PBE+rVV10L run on ε-GaTe (space group #187) finished: computed min. direct gap = 0.395 eV; vs lab value: GaTe (P63/mmc): smallest direct gap 1.45 eV (film, optical transmission)
PET-MAD-S 1.6 (machine-learned potential) run on TiNbAlC (titanium niobium aluminum carbide) (space group #187), neutral C antisite on the Al site (next to 6 Al and 6 Ti), referenced to the elemental phases, 32 atoms per supercell, biaxial ε∥ = +0.5% in (0001) finished: E_f = 3.43 eV